{"compound": "RbScC2S6", "space_group": "R-3", "method": "GGA-PBEsol", "remark": "doubtful", "mean high-frequency relative permittivity": 5.485, "direction-averaged n(0)": 2.342}
{"compound": "GaAl5N5Sb", "space_group": "R3", "method": "GGA-PBEsol", "remark": "doubtful", "mean high-frequency relative permittivity": 7.489, "direction-averaged n(0)": 2.737}
{"compound": "magnesium diazide", "space_group": "Fddd", "method": "GGA-PBEsol", "remark": "doubtful: a label or description may not fit the structure that was computed", "mean high-frequency relative permittivity": 2.254}
{"compound": "KInMoWO8", "space_group": "P3m1", "method": "LDA", "mean high-frequency relative permittivity": 3.034, "direction-averaged n(0)": 1.742, "n_e − n_o": -0.052}
{"compound": "YIn2Cu3O6", "space_group": "C2/m", "method": "GGA-PBEsol", "remark": "doubtful", "mean high-frequency relative permittivity": 5.413, "direction-averaged n(0)": 2.327}
{"compound": "Li2CaCd2Te4", "space_group": "C2/m", "method": "GGA-PBEsol", "remark": "doubtful", "mean high-frequency relative permittivity": 7.692, "direction-averaged n(0)": 2.773}
{"compound": "hexagonal lutetium sesquioxide", "method": "GGA-PBEsol", "mean high-frequency relative permittivity": 4.632, "direction-averaged n(0)": 2.152, "n_e − n_o": -0.036, "measured": "Lu2O3 (Ia-3): electronic permittivity 4, refractive index 1.91 (polycrystal, at 1060 nm, prism method)"}
{"compound": "RaMgPH", "space_group": "P3m1", "system": "+0.5% equibiaxial strain in (0001)", "method": "AK13", "mean high-frequency relative permittivity": 5.599, "direction-averaged n(0)": 2.366, "n_e − n_o": -0.071}
{"compound": "strontium scandate", "space_group": "Fd-3m", "method": "r2SCAN+D3(BJ)", "mean high-frequency relative permittivity": 3.832, "direction-averaged n(0)": 1.958, "n_e − n_o": 0.000}
{"compound": "strontium diiodide", "space_group": "P-62m", "method": "GGA-PBEsol", "mean high-frequency relative permittivity": 4.813, "direction-averaged n(0)": 2.194, "n_e − n_o": -0.026, "measured": "SrI2 (Pbca): refractive index 2.05 (at 435 nm, Eu-doped scintillator, at emission maximum)"}
{"compound": "TlCu2InCl6", "space_group": "R-3", "method": "r²SCAN", "mean high-frequency relative permittivity": 3.702, "direction-averaged n(0)": 1.924}
{"compound": "Na2TlBiIBr5", "space_group": "P1", "method": "r²SCAN", "mean high-frequency relative permittivity": 3.911, "direction-averaged n(0)": 1.978}
{"compound": "B2PAs", "space_group": "Pmc2_1", "method": "r²SCAN", "remark": "doubtful", "mean high-frequency relative permittivity": 8.975, "direction-averaged n(0)": 2.996}
{"compound": "ordered Ba0.5Sr0.5ScTe3", "space_group": "Cm", "method": "r²SCAN", "mean high-frequency relative permittivity": 8.188, "direction-averaged n(0)": 2.861}
{"compound": "lanthanum orthoniobate", "space_group": "C2/m", "method": "r2SCAN+D3(BJ)-ATM", "mean high-frequency relative permittivity": 4.131, "direction-averaged n(0)": 2.033, "measured": "LaNbO4 (fergusonite, C2/c): refractive index 2.094 (single crystal, middle principal value)"}
{"compound": "CaZn4Se4Te", "space_group": "Imm2", "system": "sheared by +1.5% between the [100] and [010] axes", "method": "GGA-PBEsol", "remark": "doubtful", "mean high-frequency relative permittivity": 7.077, "direction-averaged n(0)": 2.660}
{"compound": "Al2S2Te", "space_group": "I4_1md", "method": "r2SCAN+D4", "mean high-frequency relative permittivity": 5.167, "direction-averaged n(0)": 2.273, "n_e − n_o": -0.051}
{"compound": "Ba2BeN2", "space_group": "I4/mmm", "system": "+1.5% uniaxial strain along [100]", "method": "r²SCAN", "remark": "doubtful", "mean high-frequency relative permittivity": 5.742, "direction-averaged n(0)": 2.396}
{"compound": "LaInS3", "space_group": "Pnma", "method": "r²SCAN", "mean high-frequency relative permittivity": 7.357, "direction-averaged n(0)": 2.712}
{"compound": "Rb3AuSeS", "space_group": "R3c", "method": "HLE16", "mean high-frequency relative permittivity": 2.793, "direction-averaged n(0)": 1.671, "n_e − n_o": 0.266}
{"compound": "RbGaBr3", "space_group": "C2/m", "method": "GGA-PBEsol", "mean high-frequency relative permittivity": 3.123, "direction-averaged n(0)": 1.767}
{"compound": "HfZr2S6", "space_group": "C2/m", "method": "GGA-PBEsol", "remark": "doubtful", "mean high-frequency relative permittivity": 11.39, "direction-averaged n(0)": 3.375}
{"compound": "ScBiO3", "space_group": "C2/m", "method": "GGA-PBEsol", "mean high-frequency relative permittivity": 5.837, "direction-averaged n(0)": 2.416}
{"compound": "RbLiMgO2", "space_group": "C2/m", "method": "GGA-PBEsol", "mean high-frequency relative permittivity": 3.170, "direction-averaged n(0)": 1.781}